Simulation summary

* monoclinic AgSbS2 in P2/c, (010) face, 11.4 Å film: HSE12 calculated band gap 1.85 eV; vs experiment: bulk AgSbS2 (miargyrite, monoclinic, Cc): band gap = 1.72 eV (powder, diffuse reflectance spectroscopy)
* hexagonal Co5Cu in P-6m2, (11-20) face, 6.2 Å film: r²SCAN calculated band gap 0.00 eV
* YWN3 in C2/c, (001) surface, 8.7 Å film: TM calculated band gap 1.70 eV
* CdO, thin (101)-oriented layer, about 10 Å thick, with Hg for the outermost Cd: HSE06 calculated band gap 2.20 eV